Computed values

At the PET-OMAD-S (machine-learned potential) level, chalcopyrite NaPN2 (I-42d) (+4.5% biaxial strain in the (001) plane) shows a mean lattice thermal conductivity at 300 K of 14.42 W/(m K), a lattice thermal conductivity across the c axis at 300 K of 16.42 W/(m K), a lattice thermal conductivity along the c axis at 300 K of 10.41 W/(m K) and a mean lattice thermal conductivity at 300 K with a single isotope of each element of 14.43 W/(m K).

According to PET-OMat-S (machine-learned potential), ordered Ga0.25Al0.75As (P3m1) has a mean lattice thermal conductivity at 300 K of 36.64 W/(m K), a lattice thermal conductivity across the c axis at 300 K of 40.74 W/(m K), a lattice thermal conductivity along the c axis at 300 K of 28.45 W/(m K) and a mean lattice thermal conductivity at 300 K with a single isotope of each element of 36.94 W/(m K).

At the PET-MAD-S 1.6 (machine-learned potential) level, stishovite (silica) shows a mean lattice thermal conductivity at 300 K of 74.08 W/(m K), a lattice thermal conductivity across the c axis at 300 K of 58.72 W/(m K), a lattice thermal conductivity along the c axis at 300 K of 104.8 W/(m K) and a mean lattice thermal conductivity at 300 K with a single isotope of each element of 75.59 W/(m K). Measurements on it find a thermal conductivity of 80 W/(m K) (single crystal, 295 K, time-domain thermoreflectance).

According to PBEsol, lithium fluoride (Fm-3m) has a mean lattice thermal conductivity at 300 K of 13.99 W/(m K) and a mean lattice thermal conductivity at 300 K with a single isotope of each element of 14.08 W/(m K). When LiF (Fm-3m) is measured, the thermal conductivity is 10 W/(m K) (273 K, isotopically pure 7Li).

According to PET-MAD-S 1.6 (machine-learned potential), w-aluminum nitride (+3% uniaxial strain along [1-100]) has a mean lattice thermal conductivity at 300 K of 247.3 W/(m K), a lattice thermal conductivity across the c axis at 300 K of 249.2 W/(m K), a lattice thermal conductivity along the c axis at 300 K of 243.4 W/(m K) and a mean lattice thermal conductivity at 300 K with a single isotope of each element of 247.5 W/(m K). In experiments on AlN (P63mc), the thermal conductivity is 2.5 W/(cm K) (single crystal, 300 K, grown by sublimation). In experiments on unstrained AlN (wurtzite, P63mc), the thermal conductivity is 260 W/(m K) and the thermal conductivity is 2.5 W/(cm K), or 250 W/(m K) (single crystal, 300 K).

At the PET-OMat-S (machine-learned potential) level, LiScS2 (R-3m) shows a mean lattice thermal conductivity at 300 K of 4.116 W/(m K), a lattice thermal conductivity across the c axis at 300 K of 5.228 W/(m K), a lattice thermal conductivity along the c axis at 300 K of 1.892 W/(m K) and a mean lattice thermal conductivity at 300 K with a single isotope of each element of 4.130 W/(m K).

According to PET-OMat-S (machine-learned potential), GaBAs2 (R3m) (-1.5% uniaxial strain along [0001]) has a mean lattice thermal conductivity at 300 K of 31.65 W/(m K), a lattice thermal conductivity across the c axis at 300 K of 31.41 W/(m K), a lattice thermal conductivity along the c axis at 300 K of 32.13 W/(m K) and a mean lattice thermal conductivity at 300 K with a single isotope of each element of 32.46 W/(m K).

According to PBEsol, boron nitride (F-43m) (at 16 GPa) has a mean lattice thermal conductivity at 300 K of 1097 W/(m K) and a mean lattice thermal conductivity at 300 K with a single isotope of each element of 2228 W/(m K). In experiments on BN (zincblende, F-43m) at ambient pressure, the thermal conductivity is 7.6 W/(cm K) (298 K).

According to PBEsol, zinc-blende cadmium telluride (F-43m) has a mean lattice thermal conductivity at 300 K of 6.376 W/(m K) and a mean lattice thermal conductivity at 300 K with a single isotope of each element of 6.539 W/(m K). When it is measured, the thermal conductivity is 6.28 W/(m K).

According to PET-OMAD-S (machine-learned potential), Ge2Si (I4_1/amd) (+3% biaxial strain in the (001) plane) has a mean lattice thermal conductivity at 300 K of 43.00 W/(m K), a lattice thermal conductivity across the c axis at 300 K of 50.12 W/(m K), a lattice thermal conductivity along the c axis at 300 K of 28.76 W/(m K) and a mean lattice thermal conductivity at 300 K with a single isotope of each element of 50.28 W/(m K).

According to PET-OMat-S+D3(BJ) (machine-learned potential), zinc-blende aluminum arsenide (F-43m) has a mean lattice thermal conductivity at 300 K of 76.05 W/(m K) and a mean lattice thermal conductivity at 300 K with a single isotope of each element of 76.05 W/(m K). Measurements on AlAs (F-43m) find a thermal conductivity of 0.91 W/(cm K).

At the PET-OMAD-S+D3(BJ) (machine-learned potential) level, B3 beryllium telluride (at 0.5 GPa) shows a mean lattice thermal conductivity at 300 K of 101.7 W/(m K) and a mean lattice thermal conductivity at 300 K with a single isotope of each element of 178.8 W/(m K).

At the PET-MAD-S 1.6 (machine-learned potential) level, wurtzite zinc telluride (-2.4% biaxial strain in the (0001) plane) shows a mean lattice thermal conductivity at 300 K of 29.53 W/(m K), a lattice thermal conductivity across the c axis at 300 K of 29.25 W/(m K), a lattice thermal conductivity along the c axis at 300 K of 30.10 W/(m K) and a mean lattice thermal conductivity at 300 K with a single isotope of each element of 31.09 W/(m K). In the lab, unstrained ZnTe (F-43m) shows a thermal conductivity of 0.18 W/(cm K) (300 K, lattice part) and a thermal conductivity of 18 W/(m K) (300 K). In the lab, unstrained ZnTe (cubic, F-43m) shows a thermal conductivity of 0.18 W/(cm K) (300 K).

At the PET-OMAD-S+D3(BJ) (machine-learned potential) level, rorisite (CaFCl) (P4/nmm) (at 6 GPa) shows a mean lattice thermal conductivity at 300 K of 8.052 W/(m K), a lattice thermal conductivity across the c axis at 300 K of 8.939 W/(m K), a lattice thermal conductivity along the c axis at 300 K of 6.277 W/(m K) and a mean lattice thermal conductivity at 300 K with a single isotope of each element of 8.296 W/(m K).

According to PET-OMAD-S (machine-learned potential), wurtzite aluminum phosphide (P6_3mc) has a mean lattice thermal conductivity at 300 K of 73.19 W/(m K), a lattice thermal conductivity across the c axis at 300 K of 75.38 W/(m K), a lattice thermal conductivity along the c axis at 300 K of 68.83 W/(m K) and a mean lattice thermal conductivity at 300 K with a single isotope of each element of 73.19 W/(m K). In the lab, AlP (sphalerite, F-43m) shows a thermal conductivity of 92 W/(m K) (300 K). In the lab, AlP (zincblende, F-43m) shows a thermal conductivity of 90 W/(m K) (298 K) and a thermal conductivity of 0.9 W/(cm K).

At the PET-OMAD-S (machine-learned potential) level, alpha-boron suboxide (-2% biaxial strain in the (0001) plane) shows a mean lattice thermal conductivity at 300 K of 224.3 W/(m K), a lattice thermal conductivity across the c axis at 300 K of 241.4 W/(m K), a lattice thermal conductivity along the c axis at 300 K of 190.1 W/(m K) and a mean lattice thermal conductivity at 300 K with a single isotope of each element of 263.7 W/(m K).

According to PET-OMat-S+D3(BJ) (machine-learned potential), ordered Ga0.5Al0.5Sb (P-4m2) (+0.75% biaxial strain in the (001) plane) has a mean lattice thermal conductivity at 300 K of 31.76 W/(m K), a lattice thermal conductivity across the c axis at 300 K of 32.40 W/(m K), a lattice thermal conductivity along the c axis at 300 K of 30.47 W/(m K) and a mean lattice thermal conductivity at 300 K with a single isotope of each element of 32.41 W/(m K).

According to PBEsol, B3 beryllium selenide has a mean lattice thermal conductivity at 300 K of 110.0 W/(m K) and a mean lattice thermal conductivity at 300 K with a single isotope of each element of 268.5 W/(m K).

According to PET-OMat-S+D3(BJ) (machine-learned potential), Al2PSb (P-4m2) (-1.2% uniaxial strain along [110]) has a mean lattice thermal conductivity at 300 K of 31.13 W/(m K), a lattice thermal conductivity across the c axis at 300 K of 33.80 W/(m K), a lattice thermal conductivity along the c axis at 300 K of 25.77 W/(m K) and a mean lattice thermal conductivity at 300 K with a single isotope of each element of 31.73 W/(m K).

At the PET-MAD-S 1.6 (machine-learned potential) level, Ruddlesden-Popper Ba2SnO4 (I4/mmm) shows a mean lattice thermal conductivity at 300 K of 6.322 W/(m K), a lattice thermal conductivity across the c axis at 300 K of 6.996 W/(m K), a lattice thermal conductivity along the c axis at 300 K of 4.974 W/(m K) and a mean lattice thermal conductivity at 300 K with a single isotope of each element of 6.366 W/(m K).

At the PET-OMAD-S (machine-learned potential) level, O3-sodium cobalt oxide shows a mean lattice thermal conductivity at 300 K of 30.86 W/(m K), a lattice thermal conductivity across the c axis at 300 K of 40.77 W/(m K), a lattice thermal conductivity along the c axis at 300 K of 11.05 W/(m K) and a mean lattice thermal conductivity at 300 K with a single isotope of each element of 30.88 W/(m K). Measurements on it find a thermal conductivity of 37 W/(m K) (in the basal plane, 300 K).

According to PET-OMAD-S+D3(BJ) (machine-learned potential), cubic BaF2 (Fm-3m) has a mean lattice thermal conductivity at 300 K of 7.139 W/(m K) and a mean lattice thermal conductivity at 300 K with a single isotope of each element of 7.157 W/(m K). Measurements on BaF2 (Fm-3m) find a thermal conductivity of 0.12 W/(cm K) (fluorite, single crystal, 273 K).

At the PET-OMat-S (machine-learned potential) level, calcium cyanamide (R-3m) shows a mean lattice thermal conductivity at 300 K of 12.79 W/(m K), a lattice thermal conductivity across the c axis at 300 K of 12.57 W/(m K), a lattice thermal conductivity along the c axis at 300 K of 13.24 W/(m K) and a mean lattice thermal conductivity at 300 K with a single isotope of each element of 12.97 W/(m K).

According to PET-OMat-S (machine-learned potential), lithium zinc nitride (F-43m) (remark: doubtful) has a mean lattice thermal conductivity at 300 K of 12.93 W/(m K) and a mean lattice thermal conductivity at 300 K with a single isotope of each element of 14.89 W/(m K).

According to PET-OMat-S (machine-learned potential), sphalerite (zinc sulfide) (+1.5% biaxial strain in the (001) plane) has a mean lattice thermal conductivity at 300 K of 29.40 W/(m K), a lattice thermal conductivity across the c axis at 300 K of 28.87 W/(m K), a lattice thermal conductivity along the c axis at 300 K of 30.47 W/(m K) and a mean lattice thermal conductivity at 300 K with a single isotope of each element of 31.77 W/(m K). As measured, unstrained ZnS (F-43m) has a thermal conductivity of 27 W/(m K) (m-ZnS grade) and a thermal conductivity of 27.2 W/(m K) (298 K, multispectral-grade CVD).

At the PET-OMAD-S (machine-learned potential) level, ordered In0.5Al0.5N (P3m1) shows a mean lattice thermal conductivity at 300 K of 78.36 W/(m K), a lattice thermal conductivity across the c axis at 300 K of 87.02 W/(m K), a lattice thermal conductivity along the c axis at 300 K of 61.02 W/(m K) and a mean lattice thermal conductivity at 300 K with a single isotope of each element of 79.26 W/(m K).

According to PET-OMat-S (machine-learned potential), TiSiO4 (I-4m2) (+1.2% uniaxial strain along [110]) has a mean lattice thermal conductivity at 300 K of 15.82 W/(m K), a lattice thermal conductivity across the c axis at 300 K of 15.14 W/(m K), a lattice thermal conductivity along the c axis at 300 K of 17.20 W/(m K) and a mean lattice thermal conductivity at 300 K with a single isotope of each element of 15.91 W/(m K).

At the PET-OMAD-S+D3(BJ) (machine-learned potential) level, CaMg2Sb2 (P-3m1) shows a mean lattice thermal conductivity at 300 K of 6.250 W/(m K), a lattice thermal conductivity across the c axis at 300 K of 6.129 W/(m K), a lattice thermal conductivity along the c axis at 300 K of 6.493 W/(m K) and a mean lattice thermal conductivity at 300 K with a single isotope of each element of 6.326 W/(m K). Measurements on it find a thermal conductivity of 4.55 W/(m K) (polycrystal, 295 K, laser flash).

At the PET-OMAD-S (machine-learned potential) level, c-boron arsenide shows a mean lattice thermal conductivity at 300 K of 726.5 W/(m K) and a mean lattice thermal conductivity at 300 K with a single isotope of each element of 787.7 W/(m K). Experimentally, it has a thermal conductivity of 1000 W/(m K) (zincblende, single crystal, grown by chemical vapor transport).

According to PET-OMat-S (machine-learned potential), Li2CuSb (F-43m) (-2% uniaxial strain along [111]) has a mean lattice thermal conductivity at 300 K of 2.767 W/(m K), a lattice thermal conductivity across the c axis at 300 K of 2.617 W/(m K), a lattice thermal conductivity along the c axis at 300 K of 3.066 W/(m K) and a mean lattice thermal conductivity at 300 K with a single isotope of each element of 2.784 W/(m K).

At the PET-OMat-S (machine-learned potential) level, YNiSb (F-43m) shows a mean lattice thermal conductivity at 300 K of 8.317 W/(m K) and a mean lattice thermal conductivity at 300 K with a single isotope of each element of 8.554 W/(m K). Measurements on it find a thermal conductivity of 2.3 W/(m K) (300 K, lattice part).

At the PET-OMAD-S (machine-learned potential) level, CaMg2As2 (P-3m1) shows a mean lattice thermal conductivity at 300 K of 5.284 W/(m K), a lattice thermal conductivity across the c axis at 300 K of 5.548 W/(m K), a lattice thermal conductivity along the c axis at 300 K of 4.758 W/(m K) and a mean lattice thermal conductivity at 300 K with a single isotope of each element of 5.335 W/(m K).